SrAl2HfO6 in P4/mmm
functional: WC
orientationally averaged effective hole mass (harmonic average): 0.826 m_0

WMoTe4 in P-6m2, +3% biaxial strain in the (0001) plane
functional: SCAN
orientationally averaged effective hole mass (harmonic average): 1.098 m_0

Ba₂LaNbO₆ in #12, (100) plane strained biaxially by +2%, remaining dimensions unchanged
functional: GGA-PBE
remark: doubtful
orientationally averaged effective hole mass (harmonic average): 2.401 m_0

NaTaO₃ in #62
functional: r²SCAN
orientationally averaged effective hole mass (harmonic average): 2.081 m_0

MgZn₅O₆ in #164, -2% uniaxial deformation along [112̄0]
functional: GGA-PBE
orientationally averaged effective hole mass (harmonic average): 1.060 m_0
strain energy per atom: 2.598 meV per atom
uniaxial normal stress (compression negative): -4.077 GPa

ZrHfSiO₆ in #3
functional: GGA-PBEsol
remark: doubtful
orientationally averaged effective hole mass (harmonic average): 2.509 m_0

Cs₂Zn₃N₂S in #191
functional: GGA-PBE
remark: doubtful: the gap is so narrow that the bands may be inverted
orientationally averaged effective hole mass (harmonic average): 0.637 m_0

SnSi₄C₅ in #160
functional: GGA-PBE
orientationally averaged effective hole mass (harmonic average): 0.608 m_0

LaY₃O₆ in #146, under biaxial strain of +2.4% in the (0001) plane
functional: GGA-PBE
orientationally averaged effective hole mass (harmonic average): 2.173 m_0

Cd₅SeTe₄ in #160
functional: GGA-PBEsol
orientationally averaged effective hole mass (harmonic average): 0.122 m_0

SiGe in #166, +0.5% uniaxial deformation along [0001]
functional: DFT-LDA
remark: doubtful: the gap is so narrow that the bands may be inverted
orientationally averaged effective hole mass (harmonic average): 0.147 m_0

zinc-blende CdS in F-43m
functional: GGA-PBE
orientationally averaged effective hole mass (harmonic average): 0.288 m_0
maximum phonon frequency at Γ (simulation cell): 271.0 cm⁻¹
observed: CdS (P63mc): hole mass = 0.8 m_e (300 K)

ZnSc₂S₄ in #227
functional: GGA-PBEsol
orientationally averaged effective hole mass (harmonic average): 0.392 m_0

wurtzite ZnS, +1.5% uniaxial deformation along [11̄00]
functional: GGA-PBE
orientationally averaged effective hole mass (harmonic average): 0.463 m_0
strain energy per atom: 1.096 meV per atom
uniaxial normal stress (compression negative): 1.317 GPa
observed: unstrained ZnS (P63mc): hole mass = 0.49 m_e (in the basal plane, top)

Ta₂O₅ in #65, -1.5% uniaxial deformation along [100]
functional: GGA-PBE
orientationally averaged effective hole mass (harmonic average): 2.257 m_0
strain energy per atom: 2.596 meV per atom
uniaxial normal stress (compression negative): -3.733 GPa

MgGeO₂ in #99
functional: GGA-PBE
orientationally averaged effective hole mass (harmonic average): 1.570 m_0

antifluorite K2Se in Fm-3m
functional: GGA-PBEsol
remark: doubtful
orientationally averaged effective hole mass (harmonic average): 2.850 m_0

Ge2BiSb3Se8 in Cm
functional: vdW-DF2
orientationally averaged effective hole mass (harmonic average): 0.958 m_0

MgIn₂H₈ in #164
functional: rev-vdW-DF2
orientationally averaged effective hole mass (harmonic average): 1.150 m_0

CdZnGa4O8 in F-43m
functional: GGA-PBE
remark: doubtful
orientationally averaged effective hole mass (harmonic average): 1.943 m_0

CaSrTi₂O₆ in #25, lattice parameters set to CaSrHf₂O₆ values
functional: GGA-PBE
remark: doubtful
orientationally averaged effective hole mass (harmonic average): 1.823 m_0

yavapaiite-type BaGeP₂O₈ in #12, -3% [100] uniaxial strain, lateral dimensions fixed
functional: GGA-PBE
remark: doubtful
orientationally averaged effective hole mass (harmonic average): 2.532 m_0

MgZnSiGeO₆ in #146, +0.5% uniaxial deformation along [0001]
functional: GGA-PBE
remark: doubtful
orientationally averaged effective hole mass (harmonic average): 2.961 m_0

GeScSbTe₄, 2D sheet
functional: GGA-PBEsol
orientationally averaged effective hole mass (harmonic average): 0.280 m_0

PtZrTiS6, sheet
functional: GGA-PBE
orientationally averaged effective hole mass (harmonic average): 0.439 m_0

H₁₂CuPbN₂O₆ in #2
functional: rev-vdW-DF2
remark: doubtful
orientationally averaged effective hole mass (harmonic average): 3.930 m_0

SnGeSi2O8 in Pm, at 5 GPa
functional: revPBE+D3(BJ)
orientationally averaged effective hole mass (harmonic average): 1.448 m_0

rock salt SrTe in #225, under biaxial strain of +0.8% in the (001) plane
functional: PBEsol+SOC
orientationally averaged effective hole mass (harmonic average): 0.293 m_0

InAlO3 in R32, -3.6% biaxial strain in the (10-10) plane
functional: GGA-PBE
remark: doubtful
orientationally averaged effective hole mass (harmonic average): 1.532 m_0

LiAgGeS3 in P21
functional: r²SCAN
orientationally averaged effective hole mass (harmonic average): 1.675 m_0

Sr₂CaHf₃O₉ in #123, at 4.5 gigapascals
functional: r²SCAN
remark: doubtful
orientationally averaged effective hole mass (harmonic average): 1.247 m_0

MgZnSe₂ in #156
functional: GGA-PBE
orientationally averaged effective hole mass (harmonic average): 0.385 m_0